Simulation summary

Calculations on the (001) facet of CsSi in Cmcm, #63 (11.7 Å film) with AM05 (remark: doubtful: it includes the strain energy of another functional's geometry) yield an E_surf of 0.23 J/m2.
Calculations on the (110) surface of Na3Bi in Fm-3m (16.1 Å film) with PBEsol+D3(BJ) (remark: doubtful: it includes the strain energy of another functional's geometry) yield an E_surf of 0.61 J/m2.
Calculations on SnGeSc₂Sb₂S₈ in C222, #21 with PBE (remark: doubtful: the gap is so narrow that the bands may be inverted) yield an electron effective mass of 0.20 m0.
Calculations on La₂NiO₄ in Fmmm, #69 with PBEsol yield an atomic volume of 13.9 Å³/atom. In experiments on La2NiO4 (Cmce), the volume is 13.39 Å³/atom (diffraction).